Calculated properties

Q: What does PBEsol give for tetragonal BaNi2As2 (I4/mmm)?
A: The unit cell dimension a is 4.067 Å, the cell length c is 11.67 Å, the calculated density is 6.960 g/cm³ and the mean nearest-neighbour (NN) spacing is 2.542 Å.
As measured, it has a = 4.112, c = 11.54 Å.

Q: What does PBEsol give for CsCl-type TiRu?
A: The unit cell dimension a is 3.046 Å, the calculated density is 8.749 g/cm³ and the mean nearest-neighbour (NN) spacing is 2.638 Å.
As measured, TiRu (Pm-3m) has a = 3.06 Å.

Q: What does PBEsol give for chalcopyrite ZnGeP2 (I-42d)?
A: The unit cell dimension a is 5.426 Å, the cell length c is 10.71 Å, the calculated density is 4.213 g/cm³ and the mean nearest-neighbour (NN) spacing is 2.336 Å.
In experiments on ZnGeP2 (I-42d), a = 5.46 Å (chalcopyrite, X-ray diffraction) and the density is 4.17 g/cm³ (chalcopyrite).

Task: estimate the r2SCAN result for ordered Sn0.5Ge0.25Si0.25 (P-4m2, no. 115) (+1.2% (001) biaxial strain).
Answer: unit cell dimension a 4.345 Å, cell length c 6.000 Å, calculated density 4.957 g/cm³, mean nearest-neighbour (NN) spacing 2.633 Å, smallest first-neighbour distance of silicon 2.625 Å and largest Si–ligand distance in the first coordination shell 2.625 Å

Q: What does PBEsol give for rhombohedral potassium niobate (R3m, no. 160) (P = 6 GPa)?
A: The unit cell dimension a is 5.588 Å, the cell length c is 6.852 Å, the calculated density is 4.839 g/cm³, the mean nearest-neighbour (NN) spacing is 2.074 Å, the smallest first-neighbour distance of potassium is 2.734 Å and the largest K–ligand distance in the first coordination shell is 2.859 Å.
In the lab, KNbO3 (orthorhombic, Amm2) at ambient pressure shows a density of 4.621 g/cm³ (single crystal).

Q: What does PBEsol give for ScAuGe (P63mc) (-4.5% biaxial strain in the (0001) plane)?
A: The unit cell dimension a is 4.116 Å, the cell length c is 7.093 Å, the calculated density is 10.04 g/cm³, the mean nearest-neighbour (NN) spacing is 2.577 Å, the smallest first-neighbour distance of germanium is 2.491 Å and the largest Ge–ligand distance in the first coordination shell is 3.213 Å.
In the lab, unstrained ScAuGe (P63mc) shows a = 4.308 Å (Guinier powder X-ray diffraction).

Q: What does r2SCAN give for SrGaSnH (P3m1, no. 156) (ε_[0001] = +4.5%, uniaxial)?
A: The unit cell dimension a is 4.426 Å, the cell length c is 5.396 Å, the calculated density is 5.025 g/cm³, the mean nearest-neighbour (NN) spacing is 2.184 Å, the smallest first-neighbour distance of strontium is 2.589 Å and the largest Sr–ligand distance in the first coordination shell is 2.589 Å.
Measurements on unstrained SrGaSnH (P3m1) find a = 4.483, c = 5.191 Å (diffraction).

Q: What does PBEsol give for hcp titanium (-1.6% (0001) biaxial strain)?
A: The unit cell dimension a is 2.856 Å, the cell length c is 4.651 Å, the calculated density is 4.839 g/cm³, the mean nearest-neighbour (NN) spacing is 2.851 Å, the smallest first-neighbour distance of titanium is 2.851 Å and the largest Ti–ligand distance in the first coordination shell is 2.856 Å.
In experiments on unstrained Ti (hcp, P63/mmc), a = 2.95, c = 4.69 Å (298 K). In experiments on unstrained Ti (hex, P63/mmc), the density is 4.51 g/cm³.

Task: estimate the r2SCAN result for Mg3Sb2 (P-3m1) (+1.5% biaxial strain in the (0001) plane).
Answer: unit cell dimension a 4.636 Å, cell length c 7.186 Å, calculated density 3.928 g/cm³, mean nearest-neighbour (NN) spacing 2.906 Å, smallest first-neighbour distance of antimony 2.847 Å and largest Sb–ligand distance in the first coordination shell 3.142 Å
In the lab, unstrained Mg3Sb2 (La2O3 type, P-3m1) shows a = 4.582, c = 7.243 Å (alpha form). In the lab, unstrained Mg3Sb2 (α, P-3m1) shows a density of 4.088 g/cm³.

Task: estimate the PBEsol result for θ-tantalum nitride (P-6m2, no. 187) (ε_[1-100] = +2.25%, uniaxial).
Answer: unit cell dimension a 2.969 Å, cell length c 2.862 Å, calculated density 15.03 g/cm³, mean nearest-neighbour (NN) spacing 2.216 Å, smallest first-neighbour distance of tantalum 2.216 Å and largest Ta–ligand distance in the first coordination shell 2.239 Å
As measured, unstrained TaN (P-6m2) has a = 2.938, c = 2.883 Å (diffraction). As measured, unstrained TaN (phase not stated) has a density of 13.7 g/cm³.

Task: estimate the PBEsol result for HfSiC2 (P3m1).
Answer: unit cell dimension a 3.365 Å, cell length c 5.320 Å, calculated density 7.342 g/cm³, mean nearest-neighbour (NN) spacing 1.945 Å, smallest first-neighbour distance of carbon 1.849 Å and largest C–ligand distance in the first coordination shell 2.233 Å

Task: estimate the PBEsol result for RbYS2 (R-3m).
Answer: unit cell dimension a 4.017 Å, cell length c 22.66 Å, calculated density 3.753 g/cm³, mean nearest-neighbour (NN) spacing 2.876 Å, smallest first-neighbour distance of sulfur 2.743 Å and largest S–ligand distance in the first coordination shell 2.743 Å
Experimentally, RbYS2 (R-3m) has a = 4.044, c = 22.827 Å (302 K, diffraction).

Q: What does PBEsol give for rutile GeO2 (P42/mnm) (-1.5% biaxial strain in the (001) plane)?
A: The unit cell dimension a is 4.364 Å, the cell length c is 2.915 Å, the calculated density is 6.260 g/cm³, the mean nearest-neighbour (NN) spacing is 1.885 Å, the smallest first-neighbour distance of oxygen is 1.885 Å and the largest O–ligand distance in the first coordination shell is 1.888 Å.
In the lab, unstrained GeO2 (P42/mnm) shows a = 4.396 Å (298 K, X-ray powder diffraction). In the lab, unstrained GeO2 (rutile, P42/mnm) shows a density of 6.2777 g/cm³ (298 K, X-ray density).

Task: estimate the r2SCAN result for cesium silver antimony chloride double perovskite (Fm-3m, no. 225) (P = 2 GPa).
Answer: unit cell dimension a 10.49 Å, calculated density 4.073 g/cm³, mean nearest-neighbour (NN) spacing 2.837 Å, smallest first-neighbour distance of antimony 2.618 Å, largest Sb–ligand distance in the first coordination shell 2.618 Å and dilatation ΔV/V -5.585 %
In experiments on Cs2AgSbCl6 (Fm-3m) at ambient pressure, a = 10.664 Å (213 K, diffraction).

Q: What does PBEsol give for aluminum (P = 12 GPa)?
A: The unit cell dimension a is 3.867 Å, the calculated density is 3.099 g/cm³, the mean nearest-neighbour (NN) spacing is 2.734 Å, the smallest first-neighbour distance of aluminum is 2.734 Å, the largest Al–ligand distance in the first coordination shell is 2.734 Å and the dilatation ΔV/V is -10.62 %.
Measurements on Al (fcc, Fm-3m) at ambient pressure find a = 4.04 Å (298 K) and a density of 2.7 g/cm³.

Task: estimate the PBEsol result for zinc-blende InP (F-43m) (at 4 GPa).
Answer: unit cell dimension a 5.778 Å, calculated density 5.020 g/cm³, mean nearest-neighbour (NN) spacing 2.502 Å, smallest first-neighbour distance of phosphorus 2.502 Å, largest P–ligand distance in the first coordination shell 2.502 Å and dilatation ΔV/V -5.173 %
Measurements on InP (F-43m) at ambient pressure find a density of 4.787 g/cm³ (300 K). Measurements on InP (zincblende, F-43m) at ambient pressure find a = 5.869 Å (table headed low temperature).

Q: What does PBEsol give for GaBAs2 (P-4m2, no. 115)?
A: The unit cell dimension a is 3.648 Å, the cell length c is 5.359 Å, the calculated density is 5.363 g/cm³, the mean nearest-neighbour (NN) spacing is 2.210 Å, the smallest first-neighbour distance of arsenic is 2.150 Å and the largest As–ligand distance in the first coordination shell is 2.388 Å.

Q: What does r2SCAN give for GaAl2NP2 (P3m1, no. 156) (-1.5% (0001) biaxial strain)?
A: The unit cell dimension a is 3.552 Å, the cell length c is 9.070 Å, the calculated density is 3.344 g/cm³, the mean nearest-neighbour (NN) spacing is 2.141 Å, the smallest first-neighbour distance of phosphorus is 2.262 Å and the largest P–ligand distance in the first coordination shell is 2.351 Å.

Q: What does PBEsol give for K2NiF4-type strontium orthotitanate?
A: The unit cell dimension a is 3.876 Å, the cell length c is 12.52 Å, the calculated density is 5.069 g/cm³, the mean nearest-neighbour (NN) spacing is 2.100 Å, the smallest first-neighbour distance of titanium is 1.938 Å and the largest Ti–ligand distance in the first coordination shell is 1.984 Å.
Measurements on it find a = 3.876, c = 12.561 Å (tetragonal layered perovskite, powder, from SrCO3 + TiO(OH)2, annealed 1100 C, X-ray diffraction) and a density of 4.7 g/cm³.

Task: estimate the PBEsol result for SrMg2Sb2 (P-3m1, no. 164).
Answer: unit cell dimension a 4.702 Å, cell length c 7.758 Å, calculated density 4.246 g/cm³ and mean nearest-neighbour (NN) spacing 2.962 Å
In experiments on it, a = 4.7, c = 7.83 Å (Al2CaSi2 type, X-ray diffraction) and the density is 4.2 g/cm³ (Al2CaSi2 type, X-ray density).

Q: What does PBEsol give for wurtzite zinc sulfide (ε_[0001] = -1%, uniaxial)?
A: The unit cell dimension a is 3.788 Å, the cell length c is 6.140 Å, the calculated density is 4.242 g/cm³, the mean nearest-neighbour (NN) spacing is 2.312 Å, the smallest first-neighbour distance of zinc is 2.312 Å and the largest Zn–ligand distance in the first coordination shell is 2.315 Å.
Experimentally, unstrained ZnS (wurtzite 2H, P63mc) has a density of 4.09 g/cm³ (X-ray density). Experimentally, unstrained ZnS (wurtzite, P63mc) has a = 3.822, c = 6.26 Å (300 K).

Q: What does PBEsol give for gallium arsenide (P = 4 GPa)?
A: The unit cell dimension a is 5.567 Å, the calculated density is 5.570 g/cm³, the mean nearest-neighbour (NN) spacing is 2.410 Å, the smallest first-neighbour distance of gallium is 2.410 Å, the largest Ga–ligand distance in the first coordination shell is 2.410 Å and the dilatation ΔV/V is -5.076 %.
In the lab, GaAs (F-43m) at ambient pressure shows a = 5.65 Å (300 K). In the lab, GaAs (cubic, F-43m) at ambient pressure shows a density of 5.32 g/cm³ (298 K).

Task: estimate the PBEsol result for KZnAs (P63/mmc).
Answer: unit cell dimension a 4.197 Å, cell length c 10.16 Å, calculated density 3.844 g/cm³ and mean nearest-neighbour (NN) spacing 2.786 Å
In experiments on it, a = 4.23, c = 10.234 Å (diffraction).

Task: estimate the PBEsol result for CsNaS (P4/nmm, no. 129) (P = 1 GPa).
Answer: unit cell dimension a 4.680 Å, cell length c 7.719 Å, calculated density 3.692 g/cm³, mean nearest-neighbour (NN) spacing 3.017 Å, smallest first-neighbour distance of sodium 2.793 Å and largest Na–ligand distance in the first coordination shell 2.793 Å
When CsNaS (P4/nmm) at ambient pressure is measured, a = 4.821, c = 7.856 Å (diffraction).